First-principles data

* KOs2O6 in Fd-3m: vdW-DF-cx volume per atom 14 A^3/atom [experimental value: volume 14.25 Å³/atom (diffraction)]